- half-Heusler TiCoSb (F-43m), +1.2% biaxial strain in the (001) plane: PET-OMAD-S (machine-learned potential) directionally averaged lattice thermal conductivity κL at 300 K 17.04 W/(m·K), κL perpendicular to c at 300 K 16.79 W/(m·K), lattice contribution to the c-axis thermal conductivity at 300 K 17.55 W/(m·K), mean κ_lat of the monoisotopic crystal at T = 300 K 17.37 W/(m·K); vs experiment: unstrained TiCoSb (F-43m): thermal conductivity 25 W/(m K) (300 K), thermal conductivity 12 W/(m K) (300 K)